Simulation summary

As measured, FeNbSb (F-43m) has a Debye temperature of 375 K (polycrystal, calorimetric, C/T vs T² fit below 11 K). Within DFT-PBEsol, FeNbSb half-Heusler is found to have a Hill-averaged Poisson ratio of 0.295, a vL (polycrystal) of 5.841 km/s, a polycrystalline transverse sound velocity of 3.148 km/s and a Debye characteristic temperature from elastic data of 406.7 K.